crystal & space group & system & method & mean atomic volume [Å³/atom] & lab value \\
\hline
Zr$_{2}$WTiO$_{8}$ & Pm & - & SevenNet-l3i5 (machine-learned potential) & 12.4 & - \\
ScAlO$_{3}$ & Cm & under uniaxial strain of -0.8% in the [100] direction & rigid-ion Morse (force field) & 10.6 & unstrained ScAlO3 (Pnma): volume 9.30 Å³/atom (293 K, diffraction) \\
GaBP$_{2}$ & R3m & - & LDA & 15.4 & - \\
TiSnS4 & P-3m1 & - & PET-MAD-S 1.6+D3(BJ) (machine-learned potential) & 21.1 & - \\